Simulation summary

DFT (PBEsol) gives β-NaFeO2-type ZnGeN2 (-2% biaxial strain in the (001) plane) a computed minimum direct band gap of 1.718 eV. When unstrained ZnGeN2 (Pna21) is measured, the band gap is 3.2 eV (powder, diffuse reflectance at room temperature). DFT (PBEsol) gives Li2NiTiS4 (P2/m) (-1% uniaxial strain along [001]) a maximum first-shell Li–neighbour separation r_max of 2.975 Å and a strain averaged over the two transverse directions of 0.281 %. PBE+U gives Rh4IrGd2B4 (Fmmm) a magnetic moment of 1.32 μ_B/atom. DFT (PBEsol) gives MgGeN2 (P3m1) (at 4 GPa) (remark: without LO-TO splitting) a top zone-centre optical mode of 835 cm^-1. GW (G0W0@PBE) predicts that h-BN (P63/mmc) (+0.8% uniaxial strain along [11-20]) has a computed minimum direct band gap of 5.077 eV. Experiment gives BN (hexagonal (h-BN), P63/mmc) a smallest direct gap of 6.4 eV (film, 300 K, photocurrent spectroscopy). DFT (PBE) gives Sn6Fe2MnLu3 (Cmmm) a lattice parameter a of 5.844 Å, a lattice parameter b of 19.46 Å and a length of lattice vector c of 8.924 Å. Stillinger-Weber (force field) gives Hg3SeTe2 (P3m1) a volume of 31.8 Å3/atom. DFT (PBEsol) gives PbSi6C7 (R3m) a lattice parameter a of 3.163 Å, a length of lattice vector c of 54.86 Å, a calculated density of 4.819 g/cm3, an average nearest-neighbor distance ⟨dNN⟩ of 1.899 Å, a distance from silicon to the closest atom in its first coordination shell of 1.831 Å and a maximum first-shell Si–neighbour separation r_max of 1.928 Å. Tersoff (force field) gives Ge3Si11 (Imm2) (+3% uniaxial strain along [100], other dimensions held) a strain energy per atom of 9.795 meV atom⁻¹ and a tension-positive uniaxial stress of 5.013 GPa. TPSS gives Al3ScO6 (R3) an electron band mass of 2.48 m0. DFT (PBE) predicts that GeTeO4 (Cmmm) (at 10 GPa) has a computed minimum direct band gap of 1.651 eV. GW (G0W0@PBEsol) gives 3R-MoS2 (R3m) (-0.5% biaxial strain in the (0001) plane) a computed minimum direct band gap of 2.365 eV. DFT (r2SCAN) gives CuCoNb (Imma) (+1.6% biaxial strain in the (001) plane, other dimensions held) a magnetic moment of 0.62 μ_B/atom. DFT (PBE) gives V3Se4 (C2/m) (spins ferromagnetic) (remark: doubtful: it includes the strain energy of another functional's geometry) a ΔEf of -0.71 eV per atom. DFT (r2SCAN) predicts that MnTe (P6_3/mmc) (+2% biaxial strain in the (11-20) plane) has a magnetic moment of 0.00 μ_B/atom. GW (G0W0@PBE) gives LiF (Fm-3m) a computed bandgap of 13.30 eV. In experiments on LiF (Fm-3m), the band gap is 14.4 eV.